Computed values

r2SCAN+rVV10 run on orthorhombic Li₂B₂S₅ (#63) finished: volume = 19 Å³/atom; vs experiment: volume = 19.45 Å³/atom (diffraction)
r2SCAN+rVV10 run on cubic Ni₃GeH (#221) finished: shear modulus = 67 GPa, Young's modulus = 182 GPa
r2SCAN run on LiGaO2 (Pna21) finished: formation energy = -2.2 eV/atom
PBEsol run on inverse perovskite Ti₃InN finished: volume = 14 Å³/atom
Meep, on r2SCAN run on hexagonal Mg₁₄CdBi (#187) finished: wire-grid extinction ratio at 193 nm = -2.7 dB, wire-grid transmittance at 193 nm = 28 %
HSE06 run on orthorhombic CsPrHgTe₃ (#63) (remark: 4f levels left out) finished: calculated band gap = 1.7 eV
r2SCANh run on monoclinic NaMg₃(HAsO₄)₂(AsO₄) (#15) finished: calculated band gap = 5.5 eV
r2SCAN run on orthorhombic Th₃WN₆ (#36) finished: formation energy = -1.7 eV/atom